First-principles data

GeBi2Te4, sheet, +3% biaxial strain in its plane by PET-OMat-S (machine-learned potential) → lowest ω_opt(Γ) (< 0 if imaginary) -48.59 1/cm
RhCo in P-6m2, +1% biaxial strain in the (0001) plane by PBE → total magnetic moment per atom 1.3 μ_B/atom
monoclinic HfO₂, uniaxially strained by -1.5% along [010] by PBE → a 5.170 Å, lattice parameter b 5.112 Å, c-axis lattice parameter 5.360 Å, calculated density 10.02 g/cm³, mean nearest-neighbour (NN) spacing 2.071 Å, d_min(O–first shell) 2.036 Å; vs measured: HfO2 (P21/c): a = 5.117, b = 5.175, c = 5.291 Å (on the paper's own axes); unstrained HfO2 (monoclinic, baddeleyite type, P21/c): density 10.108 g/cm³ (298 K, X-ray density)
Zn₆SSe₅ in R3, #146 by r2SCAN → computed E_g (direct) 2.018 eV
CdPbSe₂ in P4̄m2, #115 by PBE (remark: doubtful: the cell is unstable against strain in DFT) → elastic constant C11 45.40 GPa, elastic constant C12 27.19 GPa, elastic constant C13 33.00 GPa, elastic constant C33 43.76 GPa, elastic constant C44 -11.11 GPa
Ti₂RuCu in P4mm, #99 by PBEsol → density of electronic states g(E) within roughly 0.2 eV on either side of the Fermi level 0.922 states/eV per atom, Fermi-surface average of v_F 2.766 10⁵ m/s, direction-averaged Drude plasma frequency 4.083 eV, Drude ħω_p (ab-plane component) 3.912 eV, Drude ħω_p (c-axis component) 4.406 eV, direction-averaged resistivity scaling figure of merit (ρ_0λ) 9.797 10⁻¹⁶ Ω m²
Rb₂TaNbO₆ in Pmm2, #25, at 20 GPa by PBEsol → volume per atom 12 Å³ per atom
orthorhombic perovskite ScAlO₃, +3% strain along [001], no Poisson relaxation by MACE-MPA-0 (machine-learned potential) → E_strain 9.457 meV/atom, uniaxial stress σ (positive in tension) 10.47 GPa
Ga₃PAsSb in Imm2, #44, -0.5% equibiaxial strain in (001) by PBEsol → largest Ga–ligand distance in the first coordination shell 2.586 Å, lattice strain Δd/d_0 of the (001) planes 0.453 %
NaZn₄As₃ in P4/mmm, #123 by PET-OMAD-S (machine-learned potential) → ΔE_f -0.2 eV/atom
orthorhombic Ti₃Sn, uniaxially strained by +1% along [010] by LAK → computed energy gap 0.0 eV
Mn₃IrN in P4̄m2, #115 by WC → total magnetic moment per atom 0.0 μ_B/atom
simple cubic Ge by PBEsol → density of electronic states g(E) within roughly 0.2 eV on either side of the Fermi level 0.458 states/eV per atom, Fermi-surface average of v_F 14.48 10⁵ m/s
Hf₂Ti₃VN₆ in Cm, #8, uniaxially strained by +1% along [001] by PBEsol → volume per atom 10 Å³ per atom
zinc-blende GeC in F4̄3m, #216, uniaxially strained by +1.2% along [111] by r2SCAN → lowest ω_opt(Γ) (< 0 if imaginary) 655.3 1/cm, orientationally averaged electronic relative permittivity ε_r,∞ 7.614, orientationally averaged refractive index in the long-wavelength limit 2.759, optical anisotropy Δn (n_e − n_o) 0.036
SiO₂ in P6₂22, #180, uniaxially strained by -3% along [11̄00] by PBE → electron effective mass m* 0.65 m0; vs measured: SiO2 (amorphous): electron mass 0.5 m_e (film, tunnelling effective mass, thermally grown thin oxide, Fowler-Nordheim tunnelling)
LaYN2 in P-6m2, at 5 GPa by MACE-MPA-0 (machine-learned potential) → volume per atom 19 Å³ per atom
Ru3Co in P-6m2, -2% biaxial strain in the (0001) plane by PBEsol → a 2.606 Å, c-axis lattice parameter 8.331 Å, calculated density 12.27 g/cm³, mean nearest-neighbour (NN) spacing 2.543 Å, largest Co–ligand distance in the first coordination shell 2.606 Å
WVO4 in Cmmm, spins alternating (110) planes by PBEsol → computed energy gap 0.0 eV
In₈SeSTe₆ in Cmm2, #35, +3% strain along [010], no Poisson relaxation by PET-OMat-S (machine-learned potential) → E_strain 2.567 meV/atom, uniaxial stress σ (positive in tension) 0.799 GPa
La₃Ti₂N₃O₄ in I4̄m2, #119, uniaxially strained by +2% along [110] by PBE → volume per atom 14 Å³ per atom
AlTaO4 in Cmmm by PBE (remark: doubtful: it includes the strain energy of another functional's geometry) → ΔE_f -2.8 eV/atom
Na₂Pt in P6₃/mmc, #194 by optB88-vdW → volume per atom 21 Å³ per atom
MnFe₂Co₄Ni₅ in Pmmm, #47 by vdW-DF → density of electronic states g(E) within roughly 0.4 eV on either side of the Fermi level 1.003 states/eV per atom, spin polarisation in the vicinity of the Fermi level -18.59 %, maximum site-projected spin moment 2.738 Bohr magnetons